Calculated properties

[PBE+D3] chalcopyrite CuInS2 (I-42d), Te substituting for S, 1 in 16: theoretical E_LUMO − E_HOMO = 0.017 eV
[GGA-PBEsol] hexagonal Nb3S4 (P6_3/m, #176), neutral vacant S site (Va_{S}) (6-fold site), supercell size: 28 atoms (remark: doubtful): average DOS within approximately ±0.4 eV of the Fermi level = 0.416 states/eV per atom
[DFT-LDA] monoclinic Ge2SnSi3N8 (C2, #5): CBM effective mass = 0.37 m_e
[rVV10] CuPt-type InAlP2, (11-20) facet, slab thickness = 16.2 Å: theoretical band gap = 1.26 eV [lab value: In0.5Al0.5P (zincblende random alloy, F-43m): smallest direct gap 2.6 eV (film, low-temperature optical absorption)]
[GGA-PBE] MnP-type WP (Pnma), (100) surface, 8.6 Å film: average DOS within approximately ±0.2 eV of the Fermi level = 0.563 states/eV per atom
[MACE-MPA-0 (machine-learned potential)] tetragonal Ti3ZrO8 (P-42m, #111): mean atomic volume = 10.7 Å^3/atom
[PBE+D2] monoclinic Nb2O5 (P2_1/m, #11), isolated sheet, 2-layer stack: VBM depth below vacuum = 9.26 eV [lab value: Nb2O5 (phase not stated): ionisation energy 7.79 eV]
[GGA-PBEsol] Ge2SeS, isolated sheet: ΔE_mix vs. isostructural 2D GeSe and 2D GeS = 5.975 meV/atom